Computed values

At the r²SCAN+rVV10 level, CuC6O4N6H4 (space group C2/m) shows a volume of 11.7 Å³/atom. In experiments on it, the volume is 12.13 Å³/atom (298 K, diffraction). At the r²SCAN+rVV10 level, Pb2HfF8 (space group C2/m, monoclinic) shows a volume of 16.6 Å³/atom. At the r²SCAN+rVV10 level, Tl2CdCl8 (space group C2/m) shows a shear modulus of 8 GPa and a Young's modulus of 21 GPa. According to HSEsol, Mg8Be7SnTe16 (space group I-4, tetragonal) has a volume of 28.2 Å³/atom. At the HSE06 level, orthorhombic zinc metasilicate pyroxene shows a computed band gap of 5.54 eV. According to r2SCAN, a neutral N-site vacancy in Ti8C4N3 (space group C2/m, monoclinic) (nitrogen chemical potential at its upper limit) has a formation energy of 3.21 eV. According to HSE06+TS (on r²SCAN+rVV10's structures), platinum ditelluride (space group P-3m1, trigonal) (scheme: MBD-FI, parts: layers) has an exfoliation energy in HSE06+TS of 31.74 meV/Å². According to r2SCAN, the (105) surface plane of Fe4Ni3 (space group I4/mmm, tetragonal) has a work function of 4.64 eV. According to r2SCAN, Ca4AuZr3V8O32 (space group Cm, monoclinic) (remark: the magnetic order is undecided) has a net magnetic moment of 0.02 μB/atom. According to r²SCAN+rVV10, W18Se35S (space group P3m1, trigonal) has a volume of 20.6 Å³/atom. At the r2SCAN level, the (110) surface of Ag7ZnCr8Hf8S32 (space group Fmm2) shows a surface energy of 0.60 J/m2. At the r2SCAN level, the (111) surface plane of Cu9Al27BiAs17Se18 (space group Pmm2, orthorhombic) (remark: may be polar) shows a surface energy of 0.80 J/m2.